DFT results

crystal & symmetry & case & functional & result & measured \\
\hline
half-Heusler HfPtGe(1 1 0) surface & - & 6.5 Å film & PET-MAD-S 1.6 (machine-learned potential) & surface energy 2.1 J/m2 & - \\
monoclinic ordered GeS$_{0.5}$Se$_{0.5}$ & No. 11 & two-dimensional structure, 2 layers & GLLB-SC & computed smallest direct gap 1.994 eV & bulk GeS0.5Se0.5 (alloy, Pnma): smallest direct gap 1.38 eV (polarised absorption and photoreflectance) \\